crystal, space group, system, theory, remark, result, experimental value
HgK2O2, I4/mmm, uniaxial strain ε = +1% along [110], GW (G0W0 from PBE), -, computed smallest direct gap 4.208 eV, -
NiSi4Ti2Zr, Pm, under +1.5% shear between [100] and [010], DFT-r2SCAN, -, density of states within about 0.2 eV of the Fermi level 0.515 states/eV per atom, -
Sn4Ge7Si, P3m1, -, PET-OMAD-S (machine-learned potential), -, volume 26.2 Å³ per atom, -
CdHgS3Zn, P3m1, "biaxial ε∥ = +1%, (0001) plane", DFT-PBE, -, volume 24.6 Å³ per atom, -
As4Fe4KSr, C2/m, -, AM05, -, density of states within about 0.2 eV of the Fermi level 0.826 states/eV per atom, -
Ge7Si, P3m1, "biaxial ε∥ = +2%, (0001) plane", GFN1-xTB (tight binding), without LO-TO splitting, highest zone-center phonon 304 cm⁻¹, -
AlAs3Ga2, Cm, -, DFT-PBEsol, -, electron effective mass 0.05 electron masses, -
barium tritelluride (BaTe3), P-42_1m, -, HSE06@PBE, -, computed band gap 1.12 eV, -
Hg2Se3Zn, I-4m2, -, DFT-PBEsol, doubtful, shear modulus (Hill average) 16.96 GPa; Young's modulus (Hill average) 46.17 GPa; elastic constant C11 82.13 GPa; elastic constant C12 34.39 GPa; elastic constant C13 48.87 GPa; elastic constant C33 70.59 GPa, -
TaNb3C2N2, C2/m, -, AM05, -, formation energy -1.01 eV per atom, -
BaGeMoO6, P312, -, DFT-PBE, -, bulk modulus 91 GPa, -
AsCo6P, C2, -, DFT-PBEsol, -, computed band gap 0.00 eV, -
hexagonal close-packed magnesium metal, -, -, MACE-MPA-0 (machine-learned potential), -, elastic constant C44 18.24 GPa; Poisson's ratio (Hill average) 0.289; longitudinal speed of sound in a polycrystal 5.979 km/s; transverse speed of sound in a polycrystal 3.256 km/s; elastic Debye temperature 381.6 K, "C44 = 16.7 GPa (hcp, single crystal, 298 K), Poisson's ratio = 0.28 (hcp, 298 K), longitudinal speed of sound = 5790 m/s (ultrasonic), transverse speed of sound = 3.05 km/s (polycrystal, 295 K), Debye temperature = 318 K (hexagonal)"
double perovskite Ca2O6SiTi, -, uniaxial strain ε = -1.2% along [001], PET-OMat-S (machine-learned potential), -, "energy relative to the unstrained cell 1.349 meV/atom; uniaxial stress, positive in tension -3.464 GPa", -
Pd4Se3S5, R3, -, PET-OMat-S (machine-learned potential), -, shear modulus (Hill average) 11.91 GPa; Young's modulus (Hill average) 34.14 GPa; elastic constant C11 108.5 GPa; elastic constant C12 76.91 GPa; elastic constant C13 68.47 GPa; elastic constant C33 125.2 GPa, -
AsIMo, P-6m2, -, optB88-vdW, -, density of states within about 0.2 eV of the Fermi level 1.002 states/eV per atom, -
TaW4GeSi9, I4mm, -, PW91, doubtful: it includes the strain energy of another functional's geometry, formation energy -0.26 eV per atom, -
Cr3Fe4O12Y, C2/m, -, PBE+U, -, largest spin moment on one atom 4.260 μB, -
In2PSb, P-4m2, under +1.2% shear between [100] and [001], PET-OMat-S (machine-learned potential), -, energy relative to the unstrained cell 0.480 meV/atom; shear stress 0.385 GPa, -
CoGa4, Im-3m, -, MACE-MPA-0 (machine-learned potential), -, Poisson's ratio (Hill average) 0.274; longitudinal speed of sound in a polycrystal 4.768 km/s; transverse speed of sound in a polycrystal 2.662 km/s; elastic Debye temperature 344.0 K, -
MoS2Se2W, P-6m2, -, DFT (LDA), -, hole mass (harmonic mean over directions) 0.820 m_e, -
Si2CGe, Pmn21, -1.5% biaxial strain in the (001) plane, GFN1-xTB (tight binding), -, volume 15.9 Å³ per atom, -
copper(II) oxide (CuO), P4_2/mmc, -, DFT-r2SCAN, -, volume 10.7 Å³ per atom, CuO (C2/c): volume = 10.13 Å³/atom (diffraction)
Ba3HfO9Ti2, P4/mmm, -, DFT-PBEsol, doubtful, hole mass (harmonic mean over directions) 1.100 m_e, -
beta-mercuric sulfide, -, in the unit cell of CdS, DFT (LDA), -, bulk modulus 78 GPa, unstrained HgS (phase not stated): bulk modulus = 68.6 GPa
rutile vanadium dioxide, P4_2/mnm, -, MACE-MPA-0 (machine-learned potential), -, volume 10.3 Å³ per atom, volume = 9.77 Å³/atom (diffraction)
ZrSn2S5Se, -, "sheet, on the lattice of Sn2GeS5Se", DFT-PBE, -, hole mass (harmonic mean over directions) 0.323 m_e, -
hafnium orthosilicate (HfSiO4), P-6m2, "ε_biax = -4.5% in the (0001) plane, all other strains zero", AM05, -, computed smallest direct gap 4.930 eV, -
BiKO6Sn2, Amm2, uniaxial strain ε = -2% along [010], DFT-PBE, -, lattice constant a 8.298 Å; lattice constant b 5.696 Å; lattice constant c 5.962 Å; density 6.853 g/cm³; mean distance to the nearest neighbour 2.148 Å; shortest distance from K to its first shell of neighbours 2.848 Å, -
cadmium thiogallate (CdGa2S4), Fd-3m, -, DFT-PBEsol, -, formation energy -0.61 eV per atom, -
cubic strontium stannate, Pm-3m, -, DFT-PBEsol, -, computed band gap 0.67 eV, SrSnO3 (Pnma): band gap = 4.16 eV
GeN4Si2, Pm, "biaxial ε∥ = -1.5%, (001) plane", DFT-PBEsol, -, electron effective mass 0.43 electron masses, -